Calculated properties

| Compound | Symmetry | Case | Theory | Remark | Result | measured |
|---|---|---|---|---|---|---|
| NiGa2Se4 | I-42m | +1% biaxial strain in the (001) plane | PBE | - | mean atomic volume 24.6 Å³ per atom | - |
| CsRb2NiF5 | P4/mbm | - | PBE+U | - | mean atomic volume 21.0 Å³ per atom | - |
| Hf3Nb3C4 | P3m1 | at 12 GPa | PBEsol | - | mean atomic volume 13.1 Å³ per atom | - |
| NbTi3HfN5 | R3m | biaxially strained by +0.5% in the (0001) plane | r2SCAN | - | density of states within about 0.2 eV of the Fermi energy 0.406 states/eV per atom | - |
| PbCdSeTe | R3m | - | rVV10 | - | ρ_calc 5.976 g/cm3; mean distance to the closest neighbouring atom 2.844 Å; unit cell dimension a 4.557 Å; cell length c 24.39 Å; mean bond length between the Cd site and its 4 nearest neighbours 2.845 Å | - |
| SrTiO3 (STO) | Pnma | constrained to the SrHfO3 lattice | PBEsol | - | electron band mass 0.61 m₀ | SrTiO3 (Pm-3m): electron mass = 1.5 mₑ (a cyclotron mass, at a low temperature, by quantum oscillations, on electron-doped single crystals) |
| InB2N2P | P3m1 | - | PBEsol | doubtful: the cell is unstable against strain in DFT | elastic stiffness coefficient c11 95.34 GPa; elastic stiffness coefficient c12 275.4 GPa; elastic stiffness coefficient c13 101.3 GPa; elastic stiffness coefficient c33 447.2 GPa; elastic stiffness coefficient c44 74.46 GPa | - |
| AlLu4LiSe8 | F-43m | biaxially strained by +1.2% in the (110) plane | PBEsol | - | mean atomic volume 25.5 Å³ per atom | - |
| NbTaN2 | Imm2 | - | PBE | - | bulk modulus B0 326 GPa | - |
| GaVO4 (gallium vanadate) | Cmmm | P = 15 GPa | PBE | - | calculated energy gap 0.36 eV | - |
| zinc-blende tin(II) telluride | - | - | HSE06 | - | calculated energy gap 0.31 eV | SnTe (NaCl type, Fm-3m): band gap = 0.18 eV (at L) |
| AlGaIn2N4 | P3m1 | +1.2% [0001] uniaxial strain | PBEsol | - | unit cell dimension a 3.323 Å; cell length c 11.07 Å; ρ_calc 5.997 g/cm3; mean distance to the closest neighbouring atom 1.996 Å; smallest first-neighbour distance of nitrogen 1.897 Å; largest N–ligand distance in the first coordination shell 2.197 Å | - |